Calculated properties

Crystal & Symmetry & System & Functional & Result & expt. \\
\hline
ZrRhPt & P63/mmc & - & r2SCAN & volume 16.5 Å³ per atom & - \\
beta-Li$_3$Sb & - & +2% biaxial strain parallel to (001) & HSE06 & theoretical smallest direct gap 2.936 eV & Li3Sb (Fm-3m): smallest direct gap 3.1 eV (film, optical) \\
Ag$_2$Cu & No. 129 & - & PBEsol & lowest optical phonon at the zone centre (negative if imaginary) 69.42 cm⁻¹ & - \\
HfZr4Cu & P4/mmm & - & PBEsol & elastic constant C33 139.5 GPa; elastic constant C44 55.22 GPa; Poisson's ratio (Hill average) 0.342; longitudinal speed of sound in a polycrystal 4.357 km/s; transverse speed of sound in a polycrystal 2.135 km/s; elastic Debye temperature 261.8 K & - \\
SrSnO$_2$ & No. 59 & - & PBEsol & formation energy -2.03 eV per atom & - \\
TaSe$_2$ & No. 166 & - & r2SCAN+D3(BJ) & lattice constant a 3.479 Å; lattice constant c 19.22 Å; density 8.377 g/cm³; mean distance to the nearest neighbour 2.590 Å; shortest distance from Se to its first shell of neighbours 2.590 Å; longest distance from Se to its first shell of neighbours 2.590 Å & a = 3.428, c = 19.1 Å (3R, phase reported at Ta excess x 0.03-0.25), density 8.593 g/cm³ (CdCl2 type, powder, X-ray density) \\
Sr$_2$AlBiO$_6$ & No. 87 & - & PBEsol & mean electron effective mass 0.37 electron masses & - \\
TiCrSi$_4$C$_6$ & No. 25 & - & PBEsol & longitudinal speed of sound in a polycrystal 9.424 km/s; transverse speed of sound in a polycrystal 5.061 km/s; elastic Debye temperature 762.0 K & - \\